Calculated properties

tetragonal ordered Sc0.6In0.2Ga0.2N [I4mm, tetragonal] by SevenNet-0 (machine-learned potential) => V/N 11.5 Å^3/atom
tetragonal Ti3Pt3Ge2Si [I-4m2, tetragonal], under biaxial strain of +1.5% in the (001) plane by PET-OMAD-S (machine-learned potential) => V/N 17.2 Å^3/atom
orthorhombic CuFeCoAu [Pmm2, orthorhombic], under biaxial strain of +1.6% in the (001) plane by EAM (force field) => V/N 12.8 Å^3/atom
orthorhombic ZrWO5 [Pmn21, orthorhombic] by DFT-LDA => V/N 14.1 Å^3/atom
NiAs-type niobium(II) sulfide, under biaxial strain of +3% in the (0001) plane by DFT (PBEsol) => V/N 15.7 Å^3/atom; vs observed: unstrained NbS (P63/mmc): volume = 15.42 Å³/atom (diffraction)
TiWSi4 [Amm2], -3.6% biaxial strain in the (001) plane by DFT (PBEsol) => V/N 13.5 Å^3/atom
trigonal RuCo2Ag [P3m1, trigonal] by DFT (PBE) => V/N 13.4 Å^3/atom
marcasite-type nickel diantimonide, under biaxial strain of -0.8% in the (010) plane by PET-MAD-S 1.6 (machine-learned potential) => V/N 21.0 Å^3/atom; vs observed: unstrained NiSb2 (Pnnm): volume = 19.00 Å³/atom (diffraction)